{"compound": "MgRh₂W", "space_group": "P4/mmm", "method": "r2SCAN", "remark": "without LO-TO splitting", "highest Γ-point phonon frequency [cm^-1]": 291}
{"compound": "IrPd", "space_group": "P4/mmm", "method": "N12", "remark": "without LO-TO splitting", "highest Γ-point phonon frequency [cm^-1]": 205}
{"compound": "Ag2In2TeSe3", "space_group": "C2", "method": "MACE-MPA-0 (machine-learned potential)", "remark": "without LO-TO splitting", "highest Γ-point phonon frequency [cm^-1]": 185}
{"compound": "dihafnium sulfide", "space_group": "P6₃/mmc", "system": "biaxially strained by +2.4% in the (101̄0) plane, cell otherwise fixed", "method": "PBEsol", "remark": "without LO-TO splitting", "highest Γ-point phonon frequency [cm^-1]": 292}
{"compound": "CuMgZn", "space_group": "I4mm", "method": "PET-OMAD-S (machine-learned potential)", "remark": "without LO-TO splitting", "highest Γ-point phonon frequency [cm^-1]": 265}
{"compound": "AlNbPd₂", "space_group": "P4/mmm", "system": "P = 8 GPa", "method": "PBEsol", "remark": "without LO-TO splitting", "highest Γ-point phonon frequency [cm^-1]": 340}
{"compound": "AsGa₆P₃Sb₂", "space_group": "P3m1", "method": "PBEsol", "remark": "without LO-TO splitting", "highest Γ-point phonon frequency [cm^-1]": 358}
{"compound": "zincblende GeSi", "system": "strained +2.4% in shear between [001] and [110]", "measured": "Si0.5Ge0.5 (diamond-type random alloy, Fd-3m): highest zone-centre phonon 490 cm⁻¹ (film, 300 K, Raman scattering)", "method": "GFN1-xTB (tight binding)", "remark": "without LO-TO splitting", "highest Γ-point phonon frequency [cm^-1]": 338}